{"compound": "BeSnSb2", "space_group": "I-42d", "method": "WC", "remark": "doubtful: it includes the strain energy of another functional's geometry", "formation energy [eV/atom]": 0.02}
{"compound": "ordered Hf0.75Ti0.25Se2", "space_group": "P1", "method": "SevenNet-l3i5+D3(BJ) (machine-learned potential)", "bulk modulus [GPa]": 67}
{"compound": "In4AlP4As", "space_group": "I-4m2", "system": "(100)-oriented surface, 8.3 Å film", "method": "HSE06", "calculated smallest direct gap [eV]": 1.949}
{"compound": "ordered In0.5Al0.5Cl3", "space_group": "C2", "system": "two-dimensional crystal, 3 layers", "method": "rVV10", "cleavage energy [J/m2]": 0.24}
{"compound": "HfZrAsP", "space_group": "P-6m2", "system": "(11-20) surface, 3.7 Å film", "method": "HSE06", "density of states within about 0.2 eV of the Fermi level [states/eV per atom]": 0.359}
{"compound": "Sc2CoSiGe", "space_group": "C2/m", "system": "scandium-site zirconium (6-fold site), 1 in 12", "method": "rev-vdW-DF2", "remark": "doubtful: it includes the strain energy of another functional's geometry", "substitution energy [eV]": 0.06}
{"compound": "ordered InSe0.75S0.25", "space_group": "R3m", "system": "indium-site tin (site 1 of 4), 1 in 16", "method": "HSE06+D3(BJ)", "remark": "doubtful", "calculated widest gap near the Fermi level [eV]": 0.686, "net spin moment of the cell [μB]": 0.250, "largest spin moment on one atom [μB]": 0.036}
{"compound": "ordered MoS0.5Te1.5", "space_group": "Pmn21", "system": "two-dimensional crystal, 2 layers", "method": "evGW0@r²SCAN", "calculated band gap [eV]": 1.27}
{"compound": "Pb3Sn2SeTe4", "space_group": "Imm2", "system": "(100)-oriented surface, 8.9 Å film", "method": "HISS", "ionization energy [eV]": 4.84}
{"compound": "Ca3CuN2O", "space_group": "P4/mmm", "system": "(110)-oriented surface, 9.8 Å film", "method": "BEEF-vdW", "work function [eV]": 3.59}
{"compound": "Ga4C3", "space_group": "C2/m", "method": "LAK", "onset of strong absorption (10 per μm) [eV]": 2.933, "reflectance at 589 nm [%]": 28.76, "refractive index at 589 nm": 3.312, "extinction coefficient at 589 nm": 0.056, "refractive index at 193 nm": 2.506, "extinction coefficient at 193 nm": 1.936}
{"compound": "Ti2Cu3Al", "space_group": "P63/mmc", "method": "EAM (force field)", "lowest optical phonon at the zone centre (negative if imaginary) [cm⁻¹]": 45.54}
{"compound": "NaNiO2 (sodium nickel oxide)", "space_group": "P21/c", "system": "(010)-oriented surface, 13.5 Å film", "method": "PET-OMat-S (machine-learned potential)", "surface energy [J/m2]": 1.03}
{"compound": "LaBrI2", "system": "bromine-site selenium in a sheet, 1 in 8", "method": "PBEsol", "net spin moment of the cell [μB]": 1, "largest spin moment on one atom [μB]": 0.541}
{"compound": "NbOsSb (niobium osmium antimonide)", "space_group": "F-43m", "system": "neutral osmium vacancy defect, 24-atom cell", "method": "LAK", "remark": "doubtful: the moment doesn't fit the electron count, so bands are partly filled on this k-mesh", "net spin moment of the cell [μB]": 1.695, "largest spin moment on one atom [μB]": 0.353}
{"compound": "ScVCr2O6 (scandium vanadium chromium oxide)", "space_group": "R3", "system": "chromium-site nickel (site 1 of 2), 1 in 8", "method": "r²SCAN+rVV10", "calculated gap between filled and empty levels [eV]": 0.000}
{"compound": "intermetallic V3Fe4Ga", "space_group": "Pmmm", "method": "r2SCAN", "remark": "doubtful", "bulk modulus [GPa]": 125}
{"compound": "intermetallic TiTaNbIr", "space_group": "F-43m", "system": "neutral niobium antisite on the tantalum site, 32-atom cell", "method": "r2SCAN", "mean outward shift of the defect site's first shell of neighbours [Å]": 0.001, "largest shift of a host atom [Å]": 0.011}
{"compound": "intermetallic Mn2Au3", "space_group": "Fmmm", "system": "neutral gold vacancy defect (10-fold site), 30-atom cell, Mn-rich", "method": "MACE-MPA-0 (machine-learned potential)", "formation energy [eV]": 1.29}
{"compound": "HfWTi2O8 (hafnium tungsten titanium oxide)", "system": "film, in (100) orientation,, about 10 Å thick ({100} on the underlying tetragonal axes), with Se for the outermost O", "method": "HSE06", "density of states within about 0.2 eV of the Fermi level [states/eV per atom]": 0.051, "spin polarisation near the Fermi level [%]": 46.10, "largest spin moment on one atom [μB]": 0.748}
{"compound": "Ni3GeSe4", "space_group": "I-42m", "method": "MACE-MPA-0 (machine-learned potential)", "bulk modulus [GPa]": 75}
{"compound": "PbSiO3", "space_group": "Pm-3m", "method": "MACE-MPA-0 (machine-learned potential)", "volume [Å³/atom]": 10.7, "lab value": "PbSiO3 (P2/c): volume = 14.93 Å³/atom (diffraction)"}
{"compound": "CdSn2I6 (cadmium tin iodide)", "space_group": "C2/m", "system": "two-dimensional crystal, 2 layers", "method": "HSE12s", "calculated band gap [eV]": 2.53}
{"compound": "HfZr3Sb2As2", "space_group": "P3m1", "system": "Zn substituting for As (next to 6 Zr), 1 in 8", "method": "r²SCAN+SOC", "substitution energy [eV]": 2.79}
{"compound": "Ru3Rh3Co2", "space_group": "R-3m", "method": "SevenNet-l3i5 (machine-learned potential)", "remark": "without LO-TO splitting", "highest zone-center phonon frequency [cm-1]": 300}
{"compound": "MgHfTi2O7 (magnesium hafnium titanium oxide)", "space_group": "C2", "system": "neutral titanium vacancy defect, 33-atom cell", "method": "PBEsol", "calculated gap between filled and empty levels [eV]": 0.000}
{"compound": "K2MgGeSe4", "space_group": "I-42m", "method": "r2SCAN", "mean electron effective mass [m_e]": 0.58}
{"compound": "Ga4AlBN4Sb2", "space_group": "Cm", "method": "MACE-MPA-0 (machine-learned potential)", "volume [Å³/atom]": 15.2}
{"compound": "InGa3NAs3", "space_group": "Pm", "system": "neutral gallium vacancy defect (next to 4 As), 32-atom cell", "method": "r2SCAN", "density of states within about 0.4 eV of the Fermi level [states/eV per atom]": 0.097}
{"compound": "intermetallic Cs2MgPb", "space_group": "Cmcm", "system": "neutral lead vacancy defect, 32-atom cell, from the pure elements", "method": "vdW-DF-cx", "remark": "doubtful: it includes the strain energy of another functional's geometry", "formation energy [eV]": 1.60}
{"compound": "intermetallic YRhZn", "space_group": "P-62m", "system": "(10-10)-oriented surface, 12.2 Å film", "method": "r2SCAN", "remark": "doubtful", "density of states within about 0.2 eV of the Fermi level [states/eV per atom]": 0.377}
{"compound": "intermetallic ScAgZn2", "space_group": "Fm-3m", "system": "neutral scandium vacancy defect, 32-atom cell, from the pure elements", "method": "r2SCAN", "formation energy [eV]": 1.29}